| formula | symmetry | case | method | remark | result | observed |
|---|---|---|---|---|---|---|
| (100) CdTe surface | Pbca | 7.8 Å film | r2SCAN | - | specific surface energy 0.12 J/m^2 | - |
| CaGe2 | P-3m1 | Sr-for-Ca substitution (7-fold site), 1 in 12 | PET-OMat-S (machine-learned potential) | - | substitution energy E_sub 0.01 eV | - |
| Ga2Al3BSb6 | Cm | - | PBEsol | - | volume 26.9 Å^3/atom | - |
| (100) Ca2AlF8 surface | C2/m | 4.4 Å film | HISS | doubtful: it includes the strain energy of another functional's geometry | specific surface energy 0.57 J/m^2 | - |
| (110) thortveitite-type Co2P2O7 surface | - | 5.0 Å film | PBEsol | - | CBM depth below vacuum 5.59 eV | - |
| Ti5MoZn4 | P4/mmm | neutral missing Ti atom (site 3 of 3), 40-atom cell | r2SCAN | - | mean radial shift ⟨Δr⟩ of the defect's first neighbours (negative if inward) -0.071 Å; displacement d_max of the most displaced host atom 0.255 Å | - |
| (100) Gd2Te3 surface | Pnma | 11.9 Å film | r2SCAN | - | IP 6.13 eV | - |
| Li2MnBr5 | Cm | Co substituting for Mn, 1 in 4 | HSE06 | - | lattice parameter a 10.60 Å; lattice parameter b 8.688 Å; c-axis length 6.288 Å; average distance from the dopant site to its 5 nearest neighbors 2.425 Å; change in average atomic volume -0.448 % | - |
| BaCuMnSe3 | Cmcm | (110) surface, 3.8 Å film | r²SCAN+rVV10 | - | net magnetic moment μ 0.67 Bohr magnetons per atom | - |
| (11-20) YZrCu2Ga2 surface | P-6m2 | 4.2 Å film | vdW-DF2 | - | density of states within about 0.2 eV of the Fermi energy 1.271 states/eV per atom | - |
| (010) La3Pt2NiZnSn2 surface | Amm2 | 19.4 Å film | r²SCAN+rVV10 | - | WF 2.69 eV | - |
| Hf4VN4 | I4/m | (110) surface, 9.8 Å film | HSE06 | - | calculated electronic band gap 0.00 eV | - |
| Ru3PtGeSi3 | - | thin film exposing the (110) face, about 11 Å thick, with Pb for the outermost Si | r2SCAN | doubtful | density of states within about 0.2 eV of the Fermi energy 0.350 states/eV per atom | - |
| Hf3PtS8 | P2/m | 2D sheet, 1 layer | r2SCAN | - | CBM depth below vacuum 5.06 eV | - |
| Cu2AlBS4 | I-4 | - | PBEsol | - | E_form -0.63 eV per atom | - |
| In5GaAs5Sb | Cm | Te-for-As substitution (site 1 of 5), 1 in 15 | N12 | doubtful | substitution energy E_sub 0.22 eV | - |
| Fr3KBrCl3 | Amm2 | - | PET-MAD-S 1.6+D3(BJ) (machine-learned potential) | - | E_form -2.14 eV per atom | - |
| Hf2Pt2GaBi | I-42d | - | HSE12 | - | calculated electronic band gap 1.24 eV | - |
| alpha-Cs3Sb2Cl9 | P-3m1 | Ge-for-Sb substitution, 1 in 4 | optPBE-vdW | doubtful: the moment doesn't fit the electron count, so bands are partly filled on this k-mesh | total spin magnetic moment of the cell 0.555 Bohr magnetons; highest spin moment of any atom 0.130 Bohr magnetons | - |
| (010) Li2PbGeS3Se surface | Cm | 18.4 Å film | HSE06 | - | CBM depth below vacuum 2.82 eV | - |
| HfPt5Pb2 | I4/mmm | - | HSE06 | - | calculated electronic band gap 0.00 eV | - |
| LaCeIr2Ga6 | Amm2 | - | rMS-RPBEl | - | density of states within about 0.4 eV of the Fermi energy 1.092 states/eV per atom; mixing enthalpy with respect to I4mm CeIrGa3 and I4mm LaIrGa3 5.092 meV/atom | - |
| Mn2Fe4CoPd5 | Pmm2 | - | HSE06 | not the ground state | net magnetic moment μ 2.04 Bohr magnetons per atom | - |
| (100) Ti3Se surface | I-4 | 10.1 Å film | r2SCAN | - | calculated electronic band gap 0.00 eV | - |
| rock-salt InSe | Fm-3m | Gd-for-In substitution, 1 in 16 | PBEsol | doubtful | substitution energy E_sub -2.79 eV | - |
| Rh3NiAl6 | P3m1 | - | PBEsol | without LO-TO splitting | highest Γ-point phonon frequency 383 cm-1 | - |
| Hf3TiMn3Ir | Pmmm | - | SevenNet-0 (machine-learned potential) | - | polycrystalline transverse sound velocity 1.790 km/s; Θ_D (elastic) 241.7 K | - |
| (10-10) 4H-SiC surface | - | 8.0 Å film, hydrogen-capped | HSE06 | - | CBM depth below vacuum 1.81 eV | - |
| Zn7S6Se | Imm2 | neutral missing Zn atom (site 2 of 4), 28-atom cell, from the pure elements | r²SCAN+D3(BJ) | - | ΔE_f 4.64 eV | - |
| hexagonal Cr2N | - | Cu-for-Cr substitution, 1 in 18 | AM05 | - | density of states within about 0.4 eV of the Fermi energy 1.021 states/eV per atom | - |
| scheelite-type CaMoO4 | I41/a | - | LC-ωPBE | - | calculated widest DOS gap near the Fermi level E_F 10.77 eV; calculated HOMO-LUMO gap 10.77 eV | band gap = 3.87 eV (powder, optical band gap) |
| Sr2CaAu | Pnma | - | PBEsol | - | K_0 23 GPa | - |